| compound | system | theory | result | observed |
|---|---|---|---|---|
| bcc W | - | DFT-LDA | second-order elastic constant C44 152.3 GPa; VRH Poisson's ratio 0.294; speed of sound (longitudinal, polycrystalline) 5.267 km s⁻¹; polycrystalline transverse sound velocity 2.844 km s⁻¹; elastic-constant Debye temperature TD 380.3 K | C44 160.7 GPa (single crystal, 300 K, adiabatic), Poisson's ratio 0.28 (polycrystal, 295 K), longitudinal speed of sound 5.22 km/s (ultrasonic), transverse speed of sound 2.89 km/s (polycrystal, 295 K), Debye temperature 400 K (calorimetric, low-temperature limit) |
| CuAu-I ordered Ga0.5In0.5As | at 1.5 GPa | r2SCAN0 | computed lowest direct band-gap energy E_dir 1.705 eV | Ga0.5In0.5As (alloy, F-43m): band gap 0.72 eV (polycrystal, 300 K, direct, n = 5e16 to 2.5e18 cm-3, photoconductivity) |